Simulation summary

At the r2SCAN+U shifted to the HSE06 gap level, AgBiFe2O8 (P1) shows a RI (long-wavelength limit) of 3.48, an ion-clamped dielectric constant of 12.1, a n(589 nm) of 2.77, a Δn (long-wavelength limit) of 1.188, a birefringence at 589 nm of 0.696 and a lowest photon energy with direct absorption coefficient α_dir ≥ 1 μm⁻¹ of 0.95 eV.

At the r2SCAN+U+rVV10 shifted to the HSE06 gap level, BrCl2V (P-1) shows a RI (long-wavelength limit) of 1.99, an ion-clamped dielectric constant of 3.96, a n(589 nm) of 2.07, a Δn (long-wavelength limit) of 0.208, a birefringence at 589 nm of 0.254 and an Abbe coefficient of 14.

According to r2SCAN+U shifted to the HSE06 gap, NiO6V2 (P4_2/mnm) has a RI (long-wavelength limit) of 3.15, an ion-clamped dielectric constant of 9.94, a n(589 nm) of 3.96, a Δn (long-wavelength limit) of 0.036, a birefringence at 589 nm of 0.139 and a lowest photon energy with direct absorption coefficient α_dir ≥ 1 μm⁻¹ of 1.63 eV.

At the r2SCAN shifted to the HSE06 gap level, Ag2O6PtTl2 (C2/m) shows a RI (long-wavelength limit) of 2.42, an ion-clamped dielectric constant of 5.84, a n(589 nm) of 2.66, a Δn (long-wavelength limit) of 0.270, a birefringence at 589 nm of 0.366 and a lowest photon energy with direct absorption coefficient α_dir ≥ 1 μm⁻¹ of 2.06 eV.

According to r2SCAN+rVV10 shifted to the HSE06 gap, Cm2GeCl2 (P-3m1) has a RI (long-wavelength limit) of 3.53, an ion-clamped dielectric constant of 12.4, a n(589 nm) of 2.63, a Δn (long-wavelength limit) of 1.109, a birefringence at 589 nm of 1.505 and a lowest photon energy with direct absorption coefficient α_dir ≥ 1 μm⁻¹ of 0.75 eV.

According to r2SCAN shifted to the HSE06 gap, OsSi2 (Cmce) has a RI (long-wavelength limit) of 3.84, an ion-clamped dielectric constant of 14.7, a n(589 nm) of 4.51, a Δn (long-wavelength limit) of 0.140, a birefringence at 589 nm of 0.091 and a lowest photon energy with direct absorption coefficient α_dir ≥ 1 μm⁻¹ of 2.21 eV.

According to r2SCAN shifted to the HSE06 gap, KO8P2Ru (P-1) has a RI (long-wavelength limit) of 2.10, an ion-clamped dielectric constant of 4.43, a n(589 nm) of 2.54, a Δn (long-wavelength limit) of 0.171, a birefringence at 589 nm of 0.538 and a lowest photon energy with direct absorption coefficient α_dir ≥ 1 μm⁻¹ of 2.18 eV.

At the r2SCAN shifted to the HSE06 gap level, As2Na2V (Ibam) shows a RI (long-wavelength limit) of 3.31, an ion-clamped dielectric constant of 11.0, a n(589 nm) of 2.90, a Δn (long-wavelength limit) of 2.000, a birefringence at 589 nm of 0.193 and a lowest photon energy with direct absorption coefficient α_dir ≥ 1 μm⁻¹ of 0.97 eV.

According to r2SCAN shifted to the HSE06 gap, CsLiSeO3·2H2O (Cm) has a RI (long-wavelength limit) of 1.60, an ion-clamped dielectric constant of 2.57, a n(589 nm) of 1.62, a Δn (long-wavelength limit) of 0.061, a birefringence at 589 nm of 0.067 and an Abbe coefficient of 48.

According to r2SCAN+U+rVV10 shifted to the HSE06 gap, Br4Cs2Ti (I4/mmm) has a RI (long-wavelength limit) of 1.77, an ion-clamped dielectric constant of 3.13, a n(589 nm) of 1.81, a Δn (long-wavelength limit) of 0.004, a birefringence at 589 nm of 0.003 and an Abbe coefficient of 28.

At the r2SCAN+U+rVV10 shifted to the HSE06 gap level, Cl12CuMn5 (C2/m) shows a RI (long-wavelength limit) of 1.85, an ion-clamped dielectric constant of 3.44, a n(589 nm) of 2.06, a Δn (long-wavelength limit) of 0.134, a birefringence at 589 nm of 0.408 and a lowest photon energy with direct absorption coefficient α_dir ≥ 1 μm⁻¹ of 2.11 eV.

At the r2SCAN shifted to the HSE06 gap level, F6Rb2Te (I4/m) shows a RI (long-wavelength limit) of 1.54, an ion-clamped dielectric constant of 2.38, a n(589 nm) of 1.57, a Δn (long-wavelength limit) of 0.005, a birefringence at 589 nm of 0.006 and an Abbe coefficient of 30.

According to r2SCAN+U shifted to the HSE06 gap, F9MnPb2Rb3 (P-3m1) has a RI (long-wavelength limit) of 1.61, an ion-clamped dielectric constant of 2.60, a n(589 nm) of 1.64, a Δn (long-wavelength limit) of 0.003, a birefringence at 589 nm of 0.003 and an Abbe coefficient of 30.

At the r2SCAN shifted to the HSE06 gap level, Na2LiF3 (Immm) shows a RI (long-wavelength limit) of 1.34, an ion-clamped dielectric constant of 1.80, a n(589 nm) of 1.35, a Δn (long-wavelength limit) of 0.002, a birefringence at 589 nm of 0.002 and an Abbe coefficient of 110.

According to r2SCAN+U shifted to the HSE06 gap, Cl8Na2SnU (P2/m) has a RI (long-wavelength limit) of 1.79, an ion-clamped dielectric constant of 3.20, a n(589 nm) of 1.84, a Δn (long-wavelength limit) of 0.109, a birefringence at 589 nm of 0.141 and a lowest photon energy with direct absorption coefficient α_dir ≥ 1 μm⁻¹ of 2.71 eV.

According to r2SCAN shifted to the HSE06 gap, O3PrSc (Pnma) has a RI (long-wavelength limit) of 2.04, an ion-clamped dielectric constant of 4.17, a n(589 nm) of 2.08, a Δn (long-wavelength limit) of 0.045, a birefringence at 589 nm of 0.049 and an Abbe coefficient of 42. When O3PrSc (Pnma) is measured, the refractive index is 2.2 (film, ellipsometry at 400 nm).